Calculated properties

When antiperovskite Fe₃NiN is calculated with TM, the magnetic moment is 1.62 μB per atom. Experiment gives it a saturation moment per atom of 1.43 μB (powder).